Simulation summary

In5GaTe2Se4 (space group P3m1), +1.5% uniaxial strain along [11-20], other dimensions held by PBE+D3(BJ) → mean nearest-neighbor separation 2.701 angstrom, min. Te–1NN distance 2.817 angstrom, longest Te bond length in the first coordination shell 2.822 angstrom
YSc2InN4 (space group Pmm2) by AM05 → calculated band gap E_g 0.62 eV
MoTiTe4 (space group P4/mmm), +1.5% biaxial strain in the (001) plane, other dimensions held by PBEsol → mean nearest-neighbor separation 2.915 angstrom, min. Ti–1NN distance 2.942 angstrom, longest Ti bond length in the first coordination shell 2.942 angstrom
YAl3B4N8 (space group Pmm2) by LDA (remark: doubtful: it includes the strain energy of another functional's geometry) → formation energy from the elements -0.87 eV per atom
ilmenite-type ZnSiO3 by rigid-ion Morse (force field) → K_0 199 GPa; vs experimental value: bulk modulus 216 GPa (ilmenite, static compression XRD)
W7Co (space group C2/m) by r2SCAN (remark: not the ground state) → density of states within about 0.2 eV of the Fermi energy 0.463 states/eV per atom, spin polarization ratio near the Fermi energy -5.28 %, maximum site-projected spin moment 1.898 Bohr magnetons
Cu2NiSn (space group Cmcm), -1% biaxial strain in the (001) plane by LDA → volume per atom 12.8 Å³/atom; vs experimental value: unstrained Cu2NiSn (Fm-3m): volume 13.26 Å³/atom (diffraction)
Ba2TiSnO6 (space group P4/mmm), +1% uniaxial strain along [001] by r²SCAN+rVV10 → conduction-band effective mass 0.39 m₀